Simulation summary

According to r²SCAN, HfSiC2 [R3m] (+1.2% biaxial strain in the (0001) plane) has a cell parameter a of 3.339 Å, a cell length c of 16.57 Å, a density of 7.180 g/cm3, an average nearest-neighbor distance ⟨d_NN⟩ of 1.972 Å, a smallest first-neighbour distance of hafnium of 2.106 Å and a maximum first-shell Hf–neighbour separation r_max of 2.207 Å.
According to r²SCAN, AlB2-type ScB2 [P6/mmm] has a cell parameter a of 3.143 Å, a cell length c of 3.524 Å, a density of 3.666 g/cm3 and an average nearest-neighbor distance ⟨d_NN⟩ of 2.053 Å. Experimentally, it has a = 3.148 Å (AlB2 type, X-ray powder diffraction) and a density of 3.67 g/cm³ (hexagonal, theoretical density).
At the PBEsol level, LiF [Fm-3m] (12 GPa) shows a cell parameter a of 3.835 Å, a density of 3.055 g/cm3, an average nearest-neighbor distance ⟨d_NN⟩ of 1.917 Å, a smallest first-neighbour distance of lithium of 1.917 Å, a maximum first-shell Li–neighbour separation r_max of 1.917 Å and a ΔV/V_0 of -11.78 %. Measurements on LiF (NaCl structure, Fm-3m) at ambient pressure find a = 4.027 Å (299 K). Measurements on LiF (NaCl type, Fm-3m) at ambient pressure find a density of 2.64 g/cm³.
According to PBEsol, D022-TiGa3 (+0.5% equibiaxial strain in (001)) has a cell parameter a of 3.764 Å, a cell length c of 8.655 Å, a density of 6.962 g/cm3, an average nearest-neighbor distance ⟨d_NN⟩ of 2.662 Å, a smallest first-neighbour distance of gallium of 2.662 Å and a maximum first-shell Ga–neighbour separation r_max of 2.868 Å. Measurements on unstrained TiGa3 (I4/mmm) find a = 3.795, c = 8.748 Å (diffraction).
At the r²SCAN level, ordered Si0.5Sn0.5 [P63mc] shows a cell parameter a of 4.238 Å, a cell length c of 6.989 Å, a density of 4.484 g/cm3, an average nearest-neighbor distance ⟨d_NN⟩ of 2.600 Å, a smallest first-neighbour distance of silicon of 2.600 Å and a maximum first-shell Si–neighbour separation r_max of 2.614 Å.
At the PBEsol level, LiMgPdSn [F-43m] shows a cell parameter a of 6.426 Å, a density of 6.416 g/cm3 and an average nearest-neighbor distance ⟨d_NN⟩ of 2.783 Å. Experiment gives LiMgPdSn (F-43m) a = 6.412 Å (powder X-ray diffraction).
According to PBEsol, Li3Sb [Fm-3m] has a cell parameter a of 6.484 Å, a density of 3.474 g/cm3 and an average nearest-neighbor distance ⟨d_NN⟩ of 2.808 Å. Experiment gives it a = 6.572 Å (powder) and a density of 3.29 g/cm³ (β).
At the PBEsol level, B20 PtAl (5 GPa) shows a cell parameter a of 4.831 Å, a density of 13.09 g/cm3, an average nearest-neighbor distance ⟨d_NN⟩ of 2.578 Å, a smallest first-neighbour distance of platinum of 2.578 Å, a maximum first-shell Pt–neighbour separation r_max of 2.592 Å and a ΔV/V_0 of -2.306 %. Experimentally, PtAl (FeSi type, P213) at ambient pressure has a = 4.863 Å (powder XRD with LaB6 standard). Experimentally, PtAl (P213) at ambient pressure has a density of 12.8 g/cm³ (X-ray).